Calculated properties

ThOTe (space group P4/nmm), r²SCAN-relaxed geometry | G0W0 and the Wannier-Mott model, for the lowest exciton, which may be dark or indirect (remark: it relaxed far from the starting structure; with the binding by the Wannier–Mott model) | computed Eg,opt: 1.75 eV [experiment: optical gap 1.45 eV (at an unstated temperature, by optical absorption, on a single crystal)]
BaHgS2 (space group Pmc21), structure relaxed with r2SCAN+rVV10 | G0W0 and the Wannier-Mott model, for the lowest exciton, which may be dark or indirect (remark: with the binding by the Wannier–Mott model) | computed Eg,opt: 2.11 eV